Simulation summary

## Hf2TiS5Se (space group Cm), +1.5% uniaxial strain along [100]
r2SCAN+D3(BJ) results
volume per atom: 22.0 Å³ per atom

## Cu4Zn2SiGeS8 (space group Pm)
SevenNet-l3i5 (machine-learned potential) results
volume per atom: 18.7 Å³ per atom

## ordered KSe0.5S0.5 (space group P63mc)
PET-OMAD-S (machine-learned potential) results
volume per atom: 30.9 Å³ per atom

## YGe2 (space group P21/m)
MACE-MPA-0 (machine-learned potential) results
volume per atom: 21.8 Å³ per atom

## BiCd2YO6 (space group R3)
PBEsol results
volume per atom: 13.8 Å³ per atom

## CdNiNb (space group F-43m)
LDA results
volume per atom: 16.7 Å³ per atom

## rock-salt ScS (space group Fm-3m), +3.6% uniaxial strain along [110]
PBEsol results
volume per atom: 17.3 Å³ per atom
measured: unstrained ScS (Fm-3m): volume 17.23 Å³/atom (diffraction)

## SnAl2ZnO6 (space group P-3m1)
r2SCAN+D3(BJ) results
volume per atom: 11.1 Å³ per atom